{"compound": "HfB₂O₅", "space_group": "No. 1", "method": "DFT (r2SCAN)", "cell volume per atom [Å³ per atom]": 9.2}
{"compound": "Ga₆Ge₄O₁₅", "space_group": "No. 143", "method": "DFT (r2SCAN)", "cell volume per atom [Å³ per atom]": 12.1}
{"compound": "Be₁₅CrO₁₆", "space_group": "No. 115", "method": "r²SCAN+U", "cell volume per atom [Å³ per atom]": 7.1}
{"compound": "Rb₄PbTiO₆", "space_group": "No. 12", "method": "r²SCAN+U", "cell volume per atom [Å³ per atom]": 19.0}
{"compound": "CaTiV₂O₈", "space_group": "No. 11", "method": "DFT (r2SCAN)", "cell volume per atom [Å³ per atom]": 12.7}
{"compound": "low-temperature tetragonal La₂NiO₄", "method": "r²SCAN+U", "cell volume per atom [Å³ per atom]": 13.7, "experimental value": "volume = 13.51 Å³/atom (diffraction)"}
{"compound": "Sb₄Te₂Se", "space_group": "No. 166", "method": "r²SCAN+rVV10", "cell volume per atom [Å³ per atom]": 31.1}
{"compound": "LiMoRuIn", "space_group": "F-43m", "method": "r²SCAN+rVV10", "cell volume per atom [Å³ per atom]": 14.9}
{"compound": "Tc₉Ni", "space_group": "No. 38", "method": "DFT (r2SCAN)", "cell volume per atom [Å³ per atom]": 13.8}
{"compound": "TeSe₂", "space_group": "No. 166", "method": "HSE06+D3", "cell volume per atom [Å³ per atom]": 28.4}
{"compound": "LaY₂Ta₃O₁₂", "space_group": "No. 15", "method": "DFT (r2SCAN)", "cell volume per atom [Å³ per atom]": 12.8}
{"compound": "Ba₃HgCo₂O₆", "space_group": "No. 5", "method": "r²SCAN+U", "cell volume per atom [Å³ per atom]": 17.7}
{"compound": "tin(II) bromide iodide (SnIBr)", "space_group": "No. 62", "method": "DFT (r2SCAN)", "cell volume per atom [Å³ per atom]": 36.8}
{"compound": "Ta₃Ge", "space_group": "No. 62", "method": "DFT (r2SCAN)", "cell volume per atom [Å³ per atom]": 17.3}
{"compound": "Nb₃C₂N", "space_group": "No. 164", "method": "DFT (r2SCAN)", "cell volume per atom [Å³ per atom]": 11.1}
{"compound": "Sn₅O₆", "space_group": "No. 14", "method": "HSE06+D3", "cell volume per atom [Å³ per atom]": 16.5}